r²SCAN gives RbReO4 (space group I41/a) an electronic part of the relative permittivity (εel) of 2.57, a minimum optical vibrational frequency of 45 cm⁻¹ and a width of the negative-permittivity region between 770 and 1250 cm⁻¹ of 41 cm⁻¹. r²SCAN predicts that celestine (strontium sulphate) (space group Pnma) has an electronic part of the relative permittivity (εel) of 2.71. r²SCAN predicts that NaMgBO3 (space group C2/c) has an electronic part of the relative permittivity (εel) of 2.61. r²SCAN gives hafnium carbodiimide (space group Pbcn) an electronic part of the relative permittivity (εel) of 4.11, a lowest optical phonon frequency ω_opt(Γ) of 60 cm⁻¹, a highest optical phonon frequency for q → 0 including the nonanalytic term of 2312 cm⁻¹ and a mean infrared-active phonon frequency of 237 cm⁻¹. PBEsol predicts that NaCl-type baria has an electronic part of the relative permittivity (εel) of 4.28, a lowest optical phonon frequency ω_opt(Γ) of 77 cm⁻¹, a highest optical phonon frequency for q → 0 including the nonanalytic term of 394 cm⁻¹ and a mean infrared-active phonon frequency of 77 cm⁻¹. As measured, it has an electronic permittivity of 3.83. PBE predicts that rubidium thorium oxide (Rb2Th2O5) (space group C2/m) has an electronic part of the relative permittivity (εel) of 3.39, a lowest optical phonon frequency ω_opt(Γ) of 37 cm⁻¹, a highest optical phonon frequency for q → 0 including the nonanalytic term of 627 cm⁻¹ and a total hyperbolic bandwidth of 241 cm⁻¹. r²SCAN predicts that potassium technetium hydride (K2TcH9) (space group P-62m) has an electronic part of the relative permittivity (εel) of 2.71, a lowest optical phonon frequency ω_opt(Γ) of 59 cm⁻¹ and a highest optical phonon frequency for q → 0 including the nonanalytic term of 2010 cm⁻¹. r²SCAN predicts that sodium beryllium phosphide (NaBe4P3) (space group P4/mmm) has an electronic part of the relative permittivity (εel) of 7.70. r²SCAN gives lithium lead indium selenide (LiPb2InSe4) (space group C2/m) an electronic part of the relative permittivity (εel) of 11.43. r²SCAN gives barium titanium niobium oxide (Ba3TiNb2O10) (space group Cmcm) an electronic part of the relative permittivity (εel) of 5.10, a minimum optical vibrational frequency of -215 cm⁻¹ and a highest optical phonon frequency for q → 0 including the nonanalytic term of 825 cm⁻¹. r²SCAN gives CsZnI3 (space group P-1) an electronic part of the relative permittivity (εel) of 3.18, a lowest optical phonon frequency ω_opt(Γ) of 15 cm⁻¹ and a highest optical phonon frequency for q → 0 including the nonanalytic term of 215 cm⁻¹. r²SCAN predicts that NaGaS2 (space group I-42d) has an electronic part of the relative permittivity (εel) of 4.28, a minimum optical vibrational frequency of 92 cm⁻¹, a highest optical phonon frequency for q → 0 including the nonanalytic term of 409 cm⁻¹ and an in-phase vibration frequency of Na and its periodic replicas of 161 cm⁻¹. r²SCAN gives cubic rubidium hexafluorogermanate an electronic part of the relative permittivity (εel) of 1.95, a lowest optical phonon frequency ω_opt(Γ) of 72 cm⁻¹ and a highest optical phonon frequency for q → 0 including the nonanalytic term of 633 cm⁻¹. HSE06 gives sodium titanium oxide (Na2TiO3) (space group C2/c) an electronic part of the relative permittivity (εel) of 2.93, a lowest optical phonon frequency ω_opt(Γ) of -93 cm⁻¹ and a highest optical phonon frequency for q → 0 including the nonanalytic term of 893 cm⁻¹. r²SCAN gives lanthanum oxytelluride (space group I4/mmm) an electronic part of the relative permittivity (εel) of 6.17, a minimum optical vibrational frequency of 72 cm⁻¹ and a maximum phonon frequency ω_max of 522 cm⁻¹. r²SCAN gives cubic perovskite rubidium tantalate an electronic part of the relative permittivity (εel) of 5.16, a lowest optical phonon frequency ω_opt(Γ) of -135 cm⁻¹ and a highest optical phonon frequency for q → 0 including the nonanalytic term of 731 cm⁻¹.